Simulation summary

* manganese silicide MnSi2 [#70]: r²SCAN computed energy band gap 0.0 eV
* sodium lanthanum silver telluride Na3La4AgTe8 [#160]: HSE computed energy band gap 1.8 eV
* Cd2InAsTe2 [#31]: HSE computed energy band gap 0.9 eV
* Tl2Si2O5 [#225]: HSE computed energy band gap 4.0 eV
* Ba2Sr2O(O2)3 [#51]: r2SCAN+rVV10 computed energy band gap 3.3 eV
* lutetium titanium oxide LuTiO3 [#62]: HSE computed energy band gap 2.1 eV
* erbium cobalt iodide Er3CoI3 [#11]: r2SCAN+rVV10 (remark: 4f levels left out) computed energy band gap 0.0 eV
* lanthanum tantalum oxide LaTaO4 [#33]: HSEsol computed energy band gap 5.0 eV
* cubic BaSnO3 [Pm-3m]: HSE computed energy band gap 2.6 eV; vs experiment: band gap 2.99 eV (cubic perovskite, single crystal, 298 K, indirect, melt-grown, undoped, optical absorption)
* Sb2Te3 [C2/m]: HSE computed energy band gap 0.4 eV; vs experiment: Sb2Te3 (phase not stated): band gap 0.3 eV (approximate value, p-type)
* dysprosium indium sulfide DyInS2 [#166]: HSE (remark: 4f levels left out) computed energy band gap 1.5 eV
* As2Te2Se [R-3m]: G0W0 with spin-orbit coupling computed energy band gap 0.5 eV; vs experiment: As2Te2Se (amorphous): optical gap 0.83 eV (298 K, glass; edge at 15% transmission, 0.178 cm thick (absorption about 8 cm-1), optical transmission)
* β-GaS [#194]: an optimally tuned hybrid with spin-orbit coupling computed energy band gap 3.0 eV; vs experiment: band gap 2.53 eV (beta polytype, hexagonal, 300 K, photomodulated reflectance)
* Mn2AuTe6 [P21/c]: r²SCAN computed energy band gap 0.0 eV
* WBSe3 [#160]: HSE06+D3 computed energy band gap 1.6 eV
* cadmium telluride CdTe: HSE computed energy band gap 1.5 eV; vs experiment: band gap 1.5 eV (bulk)
* Ba7Ge2S6 [#44]: r²SCAN computed energy band gap 1.1 eV
* scandium hafnium aluminum carbide Sc9Hf4Al7C16 [#160]: r²SCAN computed energy band gap 0.0 eV
* scandium indium oxide Sc3InO6 [#73]: HSE computed energy band gap 5.0 eV
* strontium titanium oxide Sr5Ti2O9 [#139]: r2SCAN+U computed energy band gap 2.7 eV
* silver bismuth fluoride Ag3BiF6 [#14]: HSE computed energy band gap 3.9 eV
* K2Cd3Te4 [C2/c]: G0W0 with spin-orbit coupling computed energy band gap 2.6 eV; vs experiment: K2Cd3Te4 (phase not stated): band gap 2.26 eV
* titanium copper antimonide Ti2CuSb3 [#115]: r²SCAN computed energy band gap 0.0 eV
* calcium tin oxide Ca6SnO8 [#225]: r²SCAN computed energy band gap 3.9 eV
* monoclinic ZnMoO4: HSE computed energy band gap 3.6 eV; vs experiment: band gap 3.17 eV (powder, diffuse reflectance)
* half-Heusler NbIrSn, NSP calculation: r²SCAN computed energy band gap 0.9 eV
* terbium indium selenide Tb3InSe6 [#58]: r²SCAN (remark: 4f levels left out) computed energy band gap 1.0 eV
* Zr8Rh4B19 [P-3m1]: r²SCAN computed energy band gap 0.0 eV
* Tl2YSb4O12Cl [R-3]: r2SCAN+rVV10 computed energy band gap 1.6 eV
* Hf3ZrO8 [I-42m]: TASK computed energy band gap 5.7 eV
* zinc sulfide Zn32S31 [#215]: HSE computed energy band gap 3.2 eV
* Ruddlesden-Popper Sr2FeO4: r²SCAN computed energy band gap 0.0 eV